DFT results

crystal & case & theory & bulk resistivity at room temperature [micro-ohm cm] & observed \\
\hline
fcc Cu & +2% uniaxial strain along [111] & DFT (PBEsol) & 2 & unstrained Cu (fcc, Fm-3m): resistivity 1.7 μΩ cm (bulk) \\
AlB2-type ScB$_{2}$ & at 3 GPa & r2SCAN meta-GGA & 8 & ScB2 (P6/mmm) at ambient pressure: resistivity 15 μΩ cm (295 K) \\